Computed values

Experiment gives MnO (P63mc) a volume of 13.26 Å³/atom (diffraction). With r²SCAN+U, we obtain for wurtzite manganous oxide (P6$_{3}$mc, no. 186) an atomic volume of 13.3 Å³ per atom. With r2SCAN, we obtain for CoMn$_{2}$Si (I$\bar{4}$m2, no. 119) an incompressibility of 148 GPa. Calculations on As2I4 (P-1) with r²SCAN+rVV10 yield a ρ of 4.76 g/cc, an energy above the convex hull of competing phases of 15 meV atom⁻¹ and an energy of cohesion of 2.13 eV atom⁻¹. Calculations on ThHo$_{2}$ (R$\bar{3}$m, no. 166) with r2SCAN yield a Fermi-level density of states normalized to its average on the emptier side of 0.894. Calculations on the ScAsTe(102) surface (Pnma, no. 62) with r²SCAN+rVV10 (remark: may be polar) yield a surface energy σ of 0.79 J/m^2. As measured, FeO (fcc Fe sublattice, Fm-3m) has a Néel temperature of 198 K. Calculations on iron monoxide (C2/c, no. 15) with HSE06 fit to orders, Monte Carlo (remark: classical, and 414 K with the quantum factor) yield a T_N (HSE06, fit to magnetic configurations) of 276 K. With r²SCAN+D4, we obtain for ethenetetracarbonitrile (P2$_{1}$/c, no. 14) an incompressibility of 9 GPa. Calculations on chalcopyrite BeSiAs$_{2}$ (I$\bar{4}$2d, no. 122) with r²SCAN0 yield a ΔE$_{f}$ of -0.34 eV atom⁻¹. Calculations on Ti2VIn (Fm-3m) with r2SCAN yield a net magnetization of 0.46 μB/atom. With r2SCAN, we obtain for the AlGaAg$_{2}$S$_{4}$(101) surface (I$\bar{4}$, no. 82) a surface energy σ of 0.47 J/m^2. Calculations on Nb$_{2}$ScO$_{6}$ (P4$_{2}$/mnm, no. 136) with r2SCAN yield a net magnetization of 0.00 μB/atom. Calculations on WFeLaCaO$_{6}$ (Pc, no. 7) (transition: Curie) with HSE06 fit to orders, Monte Carlo yield a Curie temperature from HSE06 energy mapping of 125 K. With AMSET (on r²SCAN+U's bands), we obtain for Cd$_{2}$OS (Pna2$_{1}$, no. 33) (light: lamp, lifetime: 1, gap: HSE06, bands: semilocal) an electron mobility (μ$_{e}$) of the cell's absorber of 366.6 cm2/V·s and a μ$_{p}$ in the cell of 6.6 cm2/V·s. With r2SCAN, we obtain for LaRhGe (P21/c) a net magnetization of 0.00 μB/atom. Calculations on CdSc$_{2}$N (P6$_{3}$/mmc, no. 194) with r2SCAN yield an atomic volume of 17.0 Å³ per atom. With r2SCAN, we obtain for the (100) surface of Y3Ni3Ga8 (Immm) (no spin) a vacuum work function of 4.06 eV. Calculations on the (100) surface of FeSbS (P21/c) (no spin) with r2SCAN yield a surface energy σ of 1.08 J/m^2. With r²SCAN+U, we obtain for GeV$_{2}$O$_{6}$ (P$\bar{1}$, no. 2) a size of the bipolar splitting of 0.00 eV. Measurements on V2MnO4 (Fd-3m) find a saturation moment per atom of 0.293 μB (spinel, 4 K). Calculations on V$_{2}$MnO$_{4}$ (Fd$\bar{3}$m, no. 227) with r2SCAN (remark: the magnetic order is undecided) yield a net magnetization of 0.43 μB/atom. With r2SCAN, we obtain for V3Te2 (I4/mmm) (remark: the magnetic order is undecided) a site magnetic moment (max.) of 1.77 μ_B, a saturation magnetization of 0.18 T, a magnitude of the spin polarisation of the Fermi-level density of states of 42 % and an energy of the lowest non-ferromagnetic order relative to the ferromagnetic state of -40 meV per magnetic atom. Calculations on hexagonal LiGdZn2Ge2 (P63/mmc) with r2SCAN yield a calculated VBM–CBM gap of 0.00 eV. With r2SCAN, we obtain for Al$_{2}$Mn$_{3}$B$_{2}$ (Cmmm, no. 65) an atomic volume of 10.9 Å³ per atom. Calculations on the sodium yttrium oxide(001) surface (C2/c, no. 15) with r2SCAN yield an E$_{vac}$ − E$_{VBM}$ of 4.45 eV. With r²SCAN+DMFT at 600 K, paramagnetic, we obtain for LiMoO$_{5}$P (P$\bar{1}$, no. 2) (remark: probably too wide) an E$_{g}$ (DMFT, paramagnetic) of 1.2 eV. With r²SCAN+rVV10, we obtain for Cd5TeS4 (P3m1) a modulus of elasticity in shear of 15 GPa and a Young modulus of 41 GPa. In experiments on Ba4Si3Br2 (P21/c), the volume is 31.82 Å³/atom (diffraction). Calculations on Ba$_{4}$Si$_{3}$Br$_{2}$ (P2$_{1}$/m, no. 11) with r²SCAN+rVV10 yield an atomic volume of 33.8 Å³ per atom. Calculations on GaSbTe (Pnma, no. 62) with HSE06 yield a calculated VBM–CBM gap of 0.86 eV. Calculations on Mn2CoAl (F-43m) (double counting: fixed, bands: r2scan, kelvin: 600) with r²SCAN+DMFT at 600 K with a fixed double counting, paramagnetic yield an energy gap from paramagnetic DMFT of 0.0 eV, a max. long-lived local moment m$_{z}$ (DMFT, PM phase) of 2.45 μ_B and a largest equal-time local moment along one axis in DMFT of 2.91 μ_B. Calculations on Ga$_{2}$Ni$_{3}$Sc (P6$_{3}$/mmc, no. 194) with r2SCAN yield a ρ of 7.45 g/cc, an energy above the convex hull of competing phases of -16 meV atom⁻¹, an energy of cohesion of 4.50 eV atom⁻¹ and a total DOS at the Fermi energy of 0.45 per eV per atom. Calculations on silicon monoselenide (Cmc2$_{1}$, no. 36) with r2SCAN yield a ρ of 3.47 g/cc, an energy above the convex hull of competing phases of 54 meV atom⁻¹ and an energy of cohesion of 3.94 eV atom⁻¹. Calculations on the PbZr$_{2}$C(10$\bar{1}$2) surface (P6$_{3}$/mmc, no. 194) with r2SCAN yield a surface energy σ of 1.67 J/m^2. With r2SCAN, we obtain for Ba3(BO3)2 (R-3c) an atomic volume of 16.1 Å³ per atom.